* trigonal Al3PAsSb (P3m1): GGA-PBEsol (remark: without LO-TO splitting) highest phonon wavenumber at q = 0 (without LO–TO splitting) 425 cm⁻¹
* monoclinic intermetallic Ti3MoAl4 (C2/m): PET-OMAD-S (machine-learned potential) (remark: without LO-TO splitting) highest phonon wavenumber at q = 0 (without LO–TO splitting) 356 cm⁻¹
* rhombohedral lutetium tungsten nitride LuWN3 (R3c): GGA-PBEsol (remark: without LO-TO splitting) highest phonon wavenumber at q = 0 (without LO–TO splitting) 959 cm⁻¹
* orthorhombic AlIn2As2Sb (Imm2): r²SCAN (remark: without LO-TO splitting) highest phonon wavenumber at q = 0 (without LO–TO splitting) 333 cm⁻¹
* rhombohedral intermetallic CaPdLiZn (R3m): PET-MAD-S 1.6 (machine-learned potential) (remark: without LO-TO splitting) highest phonon wavenumber at q = 0 (without LO–TO splitting) 357 cm⁻¹
* orthorhombic intermetallic MoPt2 (Immm): HISS (remark: without LO-TO splitting) highest phonon wavenumber at q = 0 (without LO–TO splitting) 194 cm⁻¹
* cubic Si (silicon) (Ia-3), +1% biaxial strain in the (110) plane: SCC-DFTB (tight binding) (remark: without LO-TO splitting) highest phonon wavenumber at q = 0 (without LO–TO splitting) 461 cm⁻¹; vs lab value: unstrained Si (Fd-3m): highest zone-centre phonon = 520.9 cm⁻¹ (Raman)
* Sn2PbSi (P-6m2), -1% uniaxial strain along [0001]: HSE (remark: without LO-TO splitting) highest phonon wavenumber at q = 0 (without LO–TO splitting) 420 cm⁻¹
* rhombohedral MgTe (magnesium telluride) (R3m), +0.5% biaxial strain in the (0001) plane: GGA-PBEsol (remark: without LO-TO splitting) highest phonon wavenumber at q = 0 (without LO–TO splitting) 267 cm⁻¹
* SrInAlGe2 (P3m1): GGA-PBEsol (remark: without LO-TO splitting) highest phonon wavenumber at q = 0 (without LO–TO splitting) 261 cm⁻¹
* tetragonal AgInTe2 (silver indium telluride) (I-42d): r²SCAN (remark: without LO-TO splitting) highest phonon wavenumber at q = 0 (without LO–TO splitting) 164 cm⁻¹; vs lab value: highest zone-centre phonon = 168 cm⁻¹ (far-infrared reflectivity)
* cubic vanadium cobalt silicide VCoSi (F-43m), +0.8% biaxial strain in the (001) plane: r²SCAN (remark: without LO-TO splitting) highest phonon wavenumber at q = 0 (without LO–TO splitting) 373 cm⁻¹
* rhombohedral Cd3MgS2Se2 (R3m), -2% biaxial strain in the (0001) plane: PET-OMat-S (machine-learned potential) (remark: without LO-TO splitting) highest phonon wavenumber at q = 0 (without LO–TO splitting) 291 cm⁻¹
* orthorhombic intermetallic BaCaAg2Sn2 (Imm2), -2.25% biaxial strain in the (100) plane, other dimensions held: r²SCAN (remark: without LO-TO splitting) highest phonon wavenumber at q = 0 (without LO–TO splitting) 165 cm⁻¹
* Rb2TlI3 (Immm), -1.5% biaxial strain in the (001) plane: GGA-PBEsol (remark: without LO-TO splitting) highest phonon wavenumber at q = 0 (without LO–TO splitting) 99 cm⁻¹
* cubic intermetallic ScMnNiPt (F-43m), on the lattice of ScMnRhPt: HSE (remark: without LO-TO splitting) highest phonon wavenumber at q = 0 (without LO–TO splitting) 251 cm⁻¹
* tetragonal intermetallic SrCu2In2 (I4/mmm): GGA-PBEsol (remark: without LO-TO splitting) highest phonon wavenumber at q = 0 (without LO–TO splitting) 189 cm⁻¹
* Cd3ZnS4 (I-42m): MACE-MPA-0 (machine-learned potential) (remark: without LO-TO splitting) highest phonon wavenumber at q = 0 (without LO–TO splitting) 279 cm⁻¹
* tetragonal intermetallic PdNiSn4 (P4/mmm), at 6 GPa: HSEsol (remark: without LO-TO splitting) highest phonon wavenumber at q = 0 (without LO–TO splitting) 205 cm⁻¹
* orthorhombic intermetallic Zr5In (Cmmm): GGA-PBEsol (remark: without LO-TO splitting) highest phonon wavenumber at q = 0 (without LO–TO splitting) 185 cm⁻¹
* monoclinic HfIn2Br2I4 (C2/m): GGA-PBEsol (remark: without LO-TO splitting) highest phonon wavenumber at q = 0 (without LO–TO splitting) 200 cm⁻¹
* D022 niobium trialuminide: r²SCAN (remark: without LO-TO splitting) highest phonon wavenumber at q = 0 (without LO–TO splitting) 367 cm⁻¹
* rhombohedral intermetallic TiMo6 (R-3m): PET-OMat-S (machine-learned potential) (remark: without LO-TO splitting) highest phonon wavenumber at q = 0 (without LO–TO splitting) 273 cm⁻¹
* TiRhGa (P63/mmc): GGA-PBEsol (remark: without LO-TO splitting) highest phonon wavenumber at q = 0 (without LO–TO splitting) 309 cm⁻¹